{"compound": "monoclinic ZnV₂O₆", "space_group": "C2/c", "method": "r2SCAN", "formation enthalpy [eV/atom]": -2.3}
{"compound": "C15 ZrMo₂", "method": "r2SCAN", "formation enthalpy [eV/atom]": -0.1, "lab value": "formation enthalpy -17.4 kJ/mol (powder, high-temperature direct synthesis calorimetry)"}